Computed values

Compound	Space group	System	Theory	Remark	Result	lab value
reidite (ZrSiO4)	I41/a	+1% biaxial strain in the (001) plane, other dimensions held	HSE06@PBE	-	calculated band gap 6.2 eV	unstrained ZrSiO4 (I41/amd): band gap = 7.1 eV (estimate from synchrotron-excited luminescence spectra)
Mg2CdZn3O6	R3	+2.4% uniaxial strain along [0001], other dimensions held	PET-OMat-S (machine-learned potential)	without LO-TO splitting	highest zone-center phonon frequency 538 cm-1	-
Ga2SeS	P63mc, no. 186	-	PBE+D3(BJ)	-	hole mass (harmonic mean over directions) 0.321 m_e	-
MgSnSi2O7	C2, no. 5	-	LAK	-	calculated smallest direct gap 4.137 eV	-
CeLaFe2Ge2	P4mm, no. 99	-	PET-OMat-S (machine-learned potential)	-	bulk modulus 62 GPa	-
CoRu	Pm-3m, no. 221	-	r2SCAN meta-GGA	-	calculated band gap 0.0 eV	-
Hf4Cr2BN	P-3m1	-	DFT (PBEsol)	-	density of states within about 0.2 eV of the Fermi level 0.869 states/eV per atom; spin polarisation near the Fermi level 5.18 %; largest spin moment on one atom 2.399 μB	-
ZrWO5	Pm, no. 6	-4.5% isotropic strain within the (100) plane	DFT (PBEsol)	-	lattice constant a 3.975 Å; lattice constant b 3.610 Å; lattice constant c 6.262 Å; density 6.598 g/cm³; mean distance to the nearest neighbour 1.866 Å; shortest distance from O to its first shell of neighbours 1.774 Å	-
Ge2AsF	Pmn21, no. 31	-	PBE0@PBE	-	calculated band gap 1.7 eV	-
spinel tin nitride	-	-	DFT-LDA	-	calculated band gap 0.7 eV	band gap = 1.6 eV (γ, spinel, direct, approximate)
InB2N2P	P3m1, no. 156	-	DFT-LDA	-	formation energy -0.3 eV/atom	-
In2GaAl3Sb6	Cm, no. 8	-	DFT-LDA	-	volume 30 Å³/atom	-
GaAlBN3	P3m1, no. 156	at p = 7.5 GPa	DFT (PBEsol)	-	lattice constant a 2.929 Å; lattice constant c 7.245 Å; density 4.613 g/cm³; mean distance to the nearest neighbour 1.717 Å; shortest distance from N to its first shell of neighbours 1.505 Å; longest distance from N to its first shell of neighbours 1.914 Å	-
CdZnS2	P3m1, no. 156	uniaxial [0001] strain of +2%, laterally clamped	SevenNet-l3i5+D3(BJ) (machine-learned potential)	-	energy relative to the unstrained cell 3.283 meV/atom; uniaxial stress, positive in tension 2.344 GPa	-
zinc telluride (ZnTe)	-	+2% isotropic strain within the (111) plane	HSE06 hybrid DFT	-	calculated smallest direct gap 1.567 eV	unstrained ZnTe (zincblende, F-43m): band gap = 2.28 eV (300 K)
hexagonal diamond silicon	-	(0001)-plane biaxial strain: +3.6%, cell clamped out of plane	SCC-DFTB (tight binding)	-	energy relative to the unstrained cell 37.78 meV/atom; mean in-plane stress, positive in tension 7.693 GPa	-